Simulation summary

When Sn2GeSiO8 in Cmm2 is calculated with GGA-PBEsol (remark: without LO-TO splitting), the highest-frequency Γ mode without LO–TO splitting is 811 cm-1.
We ran GGA-PBEsol on Be4TiV in F-43m and found that its theoretical band gap is 0.00 eV.
When BiSc2InN4 in P4/mmm (-2% biaxial strain in the (001) plane) is calculated with GGA-PBEsol, the volume per atom is 12.6 Å^3/atom.
We ran PBE+D3(BJ) on NiPS3 in C2/m (-0.5% uniaxial strain along [100]) and found that its maximum distance from S to its first-shell neighbors is 2.039 Å and its mean lateral strain ε_lat is 0.089 %.
We ran GGA-PBEsol on 2H-silicon carbide in P6_3mc and found that its hole effective mass (harmonic mean over directions) is 0.723 mₑ. Experimentally, SiC (phase not stated) has a hole mass of 1 m_e (mean value).
We ran r²SCAN on MoN in P63/mmc (+1.6% uniaxial strain along [0001]) (remark: doubtful: the average over energy may be far from the value at the Fermi level itself, and can even change the other way) and found that its density of states within about 0.2 eV of the Fermi energy is 0.367 states/eV per atom.
We ran GGA-PBEsol on Hf2ZrTi2N5 in Imm2 and found that its density of states within about 0.2 eV of the Fermi energy is 0.394 states/eV per atom.
We ran GLLB-SC on In2GaP3 in Imm2 (under uniaxial strain of -0.75% in the [100] direction) and found that its hole effective mass (harmonic mean over directions) is 0.219 mₑ.
We ran GGA-PBEsol on L12 Ni3Ge and found that its density of states within about 0.2 eV of the Fermi energy is 0.587 states/eV per atom, its average band velocity magnitude at EF is 1.454 10⁵ m/s, its shear modulus (VRH average) is 99.73 GPa, its Hill Young's modulus EH is 260.0 GPa, its C11 is 318.2 GPa and its C12 is 171.9 GPa. Measurements on Ni3Ge (Pm-3m) find a C11 of 263 GPa (single crystal) and a C12 of 143 GPa (single crystal).
When ordered Si0.5Ge0.5 in P3m1 (biaxially strained by +2.4% in the (0001) plane) is calculated with GW (G₀W₀@PBE) (remark: doubtful: the step to a band edge, which was taken from another method's bands, may not hold here), the theoretical lowest direct band-gap energy E_dir is 0.705 eV.
When ordered Zr0.5Ti0.5N in R-3m is calculated with GGA-PBEsol, the volume per atom is 10.6 Å^3/atom.
When BaYCu2O5 in P4/mmm (biaxially strained by -0.75% in the (001) plane) is calculated with GGA-PBE, the volume per atom is 12.6 Å^3/atom.
When cesium strontium chloride in Cmcm is calculated with HSE06@PBE, the theoretical lowest direct band-gap energy E_dir is 6.820 eV.
We ran revPBE on CoPdGe2 in P2_1 and found that its density of states within about 0.2 eV of the Fermi energy is 0.508 states/eV per atom.
We ran GGA-PBE on monoclinic cesium hydrogen sulfate (biaxially strained by -1.5% in the (100) plane) and found that its theoretical lowest direct band-gap energy E_dir is 5.437 eV.
We ran GGA-PBEsol on Mg2HgIn2Ga in Pm (constrained to the Mg2HgIn2Pb lattice) and found that its density of states within about 0.4 eV of the Fermi energy is 0.435 states/eV per atom.